Ba2SeH2 (I4/mmm) (-0.5% biaxial strain in the (100) plane) was studied in GGA-PBEsol, where its lowest zone-center optical phonon frequency (negative if imaginary) equals 73.90 1/cm.
Cd2Zn2SeTe3 (R3m) was studied in Stillinger-Weber (force field), where its lowest zone-center optical phonon frequency (negative if imaginary) equals 40.15 1/cm.
Pb3CdSSe3 (Imm2) was studied in rVV10, where its lowest zone-center optical phonon frequency (negative if imaginary) equals 25.79 1/cm.
Experimentally, TiO2 (I41/amd) has a thermal conductivity of 4.3 W/(m K) (film, 345 nm, along c, 295 K, time-domain thermoreflectance). Experimentally, TiO2 (anatase, I41/amd) has a thermal conductivity of 5.7 W/(m K) (300 nm polycrystalline sputtered film, through-thickness, electrical conductivity below 3 S/m, pulsed light heating thermoreflectance). Within r²SCAN, anatase titania (+0.8% uniaxial strain along [001]) is found to have a lowest zone-center optical phonon frequency (negative if imaginary) of 140.4 1/cm, a mean κ_lat (T = 300 K) of 10.09 W m-1 K-1 and a c-axis phonon thermal conductivity κ_ph at T = 300 K of 7.014 W m-1 K-1.
V2RuNiSn2 (I-42d) was studied in GGA-PBEsol, where its lowest zone-center optical phonon frequency (negative if imaginary) equals 79.13 1/cm.
Within GGA-PBEsol, HfGaAl (Pmma) is found to have a lowest zone-center optical phonon frequency (negative if imaginary) of 66.69 1/cm.
InGa3Te2Se2 (R3m) (+0.5% biaxial strain in the (0001) plane) was studied in rVV10, where its lowest zone-center optical phonon frequency (negative if imaginary) equals 19.75 1/cm.
Ga4AlN5 (I-4m2) (on the lattice of In4AlN5) was studied in PET-MAD-S 1.6 (machine-learned potential), where its lowest zone-center optical phonon frequency (negative if imaginary) equals 99.06 1/cm.
NiNb (P21/m) (on the lattice of NiHf) was studied in r²SCAN, where its lowest zone-center optical phonon frequency (negative if imaginary) equals 106.0 1/cm.
Within HSE, Hf3TaO (Pm-3m) (+4.5% uniaxial strain along [110]) is found to have a lowest zone-center optical phonon frequency (negative if imaginary) of 90.06 1/cm.
Within GGA-PBEsol, Sn2Ge7Si3 (P3m1) (+3% shear strain between [1-100] and [11-20]) is found to have a lowest zone-center optical phonon frequency (negative if imaginary) of 34.06 1/cm.
Within PET-OMAD-S (machine-learned potential), SrSc3Zn2 (P4/mmm) is found to have a lowest zone-center optical phonon frequency (negative if imaginary) of 57.78 1/cm.
Al2TaC3 (P-3m1) was studied in HSE, where its lowest zone-center optical phonon frequency (negative if imaginary) equals 23.44 1/cm.
Within MACE-MPA-0 (machine-learned potential), V5Ge (Cmmm) (at 10 GPa) is found to have a lowest zone-center optical phonon frequency (negative if imaginary) of 132.9 1/cm.
Within HSE06+D3(BJ), TaVCSe2 (P3m1) (on the lattice of TaNbCSe2) is found to have a lowest zone-center optical phonon frequency (negative if imaginary) of 108.0 1/cm.
AlIn3N4 (P-43m) (on the lattice of ScIn3N4) was studied in r²SCAN, where its lowest zone-center optical phonon frequency (negative if imaginary) equals 123.2 1/cm.
Within HSE, CoNiGe4 (R-3m) is found to have a lowest zone-center optical phonon frequency (negative if imaginary) of 78.57 1/cm.
In2SnS (R-3m) was studied in PET-MAD-S 1.6 (machine-learned potential), where its lowest zone-center optical phonon frequency (negative if imaginary) equals 68.15 1/cm.
Within GFN1-xTB (tight binding), InGa2AlP4 (P3m1) is found to have a lowest zone-center optical phonon frequency (negative if imaginary) of 46.04 1/cm.
Lu2SbTe (R3m) was studied in GGA-PBEsol, where its lowest zone-center optical phonon frequency (negative if imaginary) equals 91.62 1/cm, its ab-plane electron-phonon resistivity at 300 K equals 40.23 micro-ohm cm, its 300 K lattice-scattering resistivity along c equals 118.2 micro-ohm cm, its electron-phonon coupling constant λ equals 0.389 and its electronic MFP λ_e (T = 300 K) equals 4.526 nm.
YAuOS (Cmme) was studied in GGA-PBEsol, where its lowest zone-center optical phonon frequency (negative if imaginary) equals 37.48 1/cm.
Within optPBE-vdW, NbVAu2 (P4/mmm) is found to have a lowest zone-center optical phonon frequency (negative if imaginary) of 71.84 1/cm.
RhPdZn2 (P4/mmm) was studied in PET-OMAD-S (machine-learned potential), where its lowest zone-center optical phonon frequency (negative if imaginary) equals 82.30 1/cm.
Within PET-OMat-S (machine-learned potential), Y2Sc2GaN5 (Immm) is found to have a lowest zone-center optical phonon frequency (negative if imaginary) of -170.7 1/cm.